Computed values

r2SCAN+rVV10 run on Li3VO4 (P-43m, cubic) finished: mean atomic volume = 10.3 A^3/atom [observed: Li3VO4 (Pmn21): volume = 10.65 Å³/atom (diffraction)]
r2SCAN+rVV10 run on K2PdSe2 (Immm) finished: mean atomic volume = 26.4 A^3/atom
DFT (r2SCAN) run on NiInO3 (R3, rhombohedral) finished: mean atomic volume = 10.5 A^3/atom
r2SCAN+rVV10 run on RbK2Ta(O2)4 (I-42m) finished: mean atomic volume = 15.3 A^3/atom
PBE0 run on Bi2Mg5NiO9 (Aem2, orthorhombic) finished: mean atomic volume = 11.6 A^3/atom
r2SCAN+rVV10 run on sanbornite (BaSi2O5) finished: mean atomic volume = 14.8 A^3/atom [observed: volume = 15.05 Å³/atom (diffraction)]
DFT (r2SCAN) run on LiIrPd3CdZn2 (Cmme, orthorhombic) finished: mean atomic volume = 14.3 A^3/atom
DFT (r2SCAN) run on Mg2NiRhSb2 (P-4m2) finished: mean atomic volume = 19.1 A^3/atom
DFT (r2SCAN) run on La3Ga5O12 (P1) finished: mean atomic volume = 12.2 A^3/atom
DFT (r2SCAN) run on TaWPt2 (P4/mmm, tetragonal) finished: mean atomic volume = 15.7 A^3/atom
DFT (r2SCAN) run on Cr2(TeO3)3 (P63/m, hexagonal) finished: mean atomic volume = 19.2 A^3/atom
DFT (r2SCAN) run on LuScO2 (R-3m, rhombohedral) finished: mean atomic volume = 15.9 A^3/atom
hybrid DFT (HSE06) run on Mg2ZnBeTe4 (I-4, tetragonal) finished: mean atomic volume = 29.4 A^3/atom
DFT (r2SCAN) run on La2NTe (P4/nmm, tetragonal) finished: mean atomic volume = 26.8 A^3/atom
hybrid DFT (HSE06) run on Sb2O5 (C2/c) finished: mean atomic volume = 12.4 A^3/atom [observed: volume = 11.37 Å³/atom (diffraction)]
r2SCAN+rVV10 run on Cs2GeCl4 (C2/m, monoclinic) finished: mean atomic volume = 33.5 A^3/atom
DFT (r2SCAN) run on HoIrSi (Pnma, orthorhombic) finished: mean atomic volume = 17.6 A^3/atom [observed: volume = 17.53 Å³/atom (diffraction)]
DFT (r2SCAN) run on Sc6TiNb5O24 (P-1, triclinic) finished: mean atomic volume = 11.6 A^3/atom
DFT (r2SCAN) run on Al2N (P3m1) finished: mean atomic volume = 12.7 A^3/atom
DFT (r2SCAN) run on Cs2Zr27Bi18N18 (C2/m, monoclinic) finished: mean atomic volume = 22.6 A^3/atom
DFT (r2SCAN) run on spinel CdSc2Se4 finished: mean atomic volume = 25.6 A^3/atom
r2SCAN+rVV10 run on Cd3ZnTe2Se2 (Pmn21, orthorhombic) finished: mean atomic volume = 29.7 A^3/atom
r2SCAN+rVV10 run on Zn3Ge5Te9 (P3m1, trigonal) finished: mean atomic volume = 27.5 A^3/atom
DFT (r2SCAN) run on CrB-type PrNi finished: mean atomic volume = 22.3 A^3/atom [observed: volume = 22.06 Å³/atom (diffraction)]